First-principles data

ordered CuSe0.25Te0.75 (P4mm); PBE+D3(BJ); volume 20.3 Å^3/atom
HgBe3S3Se (P3m1); AM05; volume 17.4 Å^3/atom
L1₁-ordered CuPt, pressure: 12 GPa; PET-OMAD-S (machine-learned potential); volume 12.7 Å^3/atom
ordered MoS0.75Te1.25 (Pm); PBE+D3(BJ); volume 21.6 Å^3/atom
AlLiBr4 (Cmmm); DFT (LDA); volume 23.4 Å^3/atom
spinel Cr2CoO4 (Fd-3m); MACE-MPA-0 (machine-learned potential); volume 10.7 Å^3/atom [experiment: volume = 10.34 Å³/atom (diffraction)]
diamond cubic Si; rSCAN; volume 20.1 Å^3/atom [experiment: volume = 20.02 Å³/atom (diffraction)]
LiAsBr4 (R-3m); PET-MAD-S 1.6+D3(BJ) (machine-learned potential); volume 23.9 Å^3/atom